First-principles data

1. NpO5S, freestanding sheet: HISS calculated VBM–CBM gap 4.24 eV
2. AlCdH5 [Immm]: r2SCAN meta-GGA calculated VBM–CBM gap 0.24 eV
3. C2H6Hg2O6S2 [C2/c], P = 3 GPa: r2SCAN+D4 calculated VBM–CBM gap 3.51 eV
4. MnO6RaW [P312], P = 6 GPa: HSE06 hybrid DFT calculated VBM–CBM gap 3.52 eV
5. americium oxybromide (AmOBr), freestanding sheet: PBEsol+U calculated VBM–CBM gap 1.67 eV
6. PdRu2Si2 [P4/mbm]: rMS-RPBEl calculated VBM–CBM gap 0.00 eV
7. AuCs2H5 [I4mm]: HSE03 calculated VBM–CBM gap 2.13 eV
8. C14H8Se2 [P2_1/c], P = 3 GPa: GW (G0W0@PBE) calculated VBM–CBM gap 3.71 eV
9. GaAl2Te3 [C2/m]: DFT-LDA calculated VBM–CBM gap 1.33 eV
10. AsBaNa6 [R-3m]: WC calculated VBM–CBM gap 0.00 eV
11. Ni8W [I4/mmm]: optB88-vdW calculated VBM–CBM gap 0.00 eV
12. Hg2S6SnZn3 [P1], -3.6% strain along [100], no Poisson relaxation: EV93 calculated VBM–CBM gap 0.85 eV
13. BaSn2SrZn2 [P-3m1], -1.6% biaxial strain parallel to (0001): r2SCAN meta-GGA calculated VBM–CBM gap 0.00 eV
14. FeSiSm [P4/nmm]: DFT (PBEsol) calculated VBM–CBM gap 0.00 eV
15. Hf2Pt2S3Se5 [Pm]: r2SCAN+rVV10 calculated VBM–CBM gap 0.55 eV
16. Zr2Ag2ZnF14 [C2/m]: B1WC calculated VBM–CBM gap 1.16 eV
17. carbon disulfide (CS2) [P4_2/mnm], P = 2 GPa: rev-vdW-DF2 calculated VBM–CBM gap 2.11 eV
18. Br6In2RbY [R3], keeping the RbYIn2Cl6 lattice: WC calculated VBM–CBM gap 2.73 eV
19. AgAsS4Sr [I-4], keeping the BaAgAsS4 lattice: r2SCANh calculated VBM–CBM gap 2.89 eV
20. SnGe12Si [R3m]: GFN1-xTB (tight binding) calculated VBM–CBM gap 0.00 eV
21. CsKCu2C4 [P4/mmm], +0.5% biaxial strain in the (001) plane: HSE06 hybrid DFT calculated VBM–CBM gap 3.08 eV
22. Ga4In2PSb5 [Cm], keeping the In2Al4PSb5 lattice: DFT-LDA calculated VBM–CBM gap 0.00 eV
23. Hf2S4Se6Sn3 [P3m1]: r2SCAN+rVV10 calculated VBM–CBM gap 0.73 eV
24. GeMg4Sb8Sn3 [P1]: HSE06 hybrid DFT calculated VBM–CBM gap 0.94 eV
25. La4SiGeBr4 [P2/m], +2.4% shear strain between [100] and [010]: B1WC calculated VBM–CBM gap 0.91 eV
26. Cs2NaCoC6N6 [Fm-3m], +2.4% biaxial strain in the (001) plane: GLLB-SC calculated VBM–CBM gap 6.50 eV
27. LaRu4Sb12 [Im-3], +1.5% axial strain in the [001] direction: DFT (PBEsol) calculated VBM–CBM gap 0.00 eV; vs experiment: unstrained LaRu4Sb12 (Im-3): band gap = 0 eV (a metal, no gap)
28. C2CrMo [P-6m2]: DFT-LDA calculated VBM–CBM gap 0.00 eV
29. Pt3Nb2S8 [P-3m1]: B1WC calculated VBM–CBM gap 2.42 eV
30. Ag8CuIn3 [P3m1]: DFT (PBEsol) calculated VBM–CBM gap 0.00 eV
31. Pb2SnMgTe4 [R-3m]: HSE06 hybrid DFT calculated VBM–CBM gap 0.73 eV
32. O3-NaCoO2 [R-3m], +0.5% uniaxial strain along [1-100]: HSE03 calculated VBM–CBM gap 3.70 eV